1. tetragonal PbSr$_{2}$BaO [P4/mmm, No. 123]: PBEsol mean atomic volume 28.9 A^3/atom
2. monoclinic ordered TiMo$_{0.5}$W$_{0.5}$CN [Pm, No. 6]: PBE mean atomic volume 10.3 A^3/atom
3. trigonal Al$_{3}$PAs$_{2}$ [P3m1, No. 156]: GFN1-xTB (tight binding) mean atomic volume 21.5 A^3/atom
4. trigonal ordered Cd$_{0.5}$Hg$_{0.5}$Se [P3m1, No. 156]: PET-OMat-S (machine-learned potential) mean atomic volume 30.4 A^3/atom
5. akimotoite (MgSiO3) [R-3]: revPBE+D3(BJ) (remark: doubtful: the cell isn't fully relaxed) mean atomic volume 8.9 A^3/atom; vs experimental value: volume = 8.75 Å³/atom (diffraction)
6. orthorhombic CeTh$_{2}$O$_{6}$ [Immm, No. 71]: PBEsol mean atomic volume 13.9 A^3/atom
7. trigonal GaInBAs$_{3}$ [P3m1, No. 156]: PET-MAD-S 1.6 (machine-learned potential) mean atomic volume 21.4 A^3/atom
8. Mg5S4Te [R-3m]: MACE-MPA-0 (machine-learned potential) mean atomic volume 19.3 A^3/atom
9. monoclinic ordered Al$_{0.125}$In$_{0.25}$Ga$_{0.625}$As [Cm, No. 8]: LDA mean atomic volume 23.5 A^3/atom
10. monoclinic Hf$_{4}$BNO$_{2}$ [P2/m, No. 10]: PBEsol mean atomic volume 12.0 A^3/atom
11. CdO [F-43m]: PBEsol mean atomic volume 16.1 A^3/atom; vs experimental value: CdO (Fm-3m): volume = 12.94 Å³/atom (diffraction)
12. ZnWO4 [P2/c]: PET-MAD-S 1.6 (machine-learned potential) mean atomic volume 10.9 A^3/atom; vs experimental value: volume = 11.03 Å³/atom (diffraction)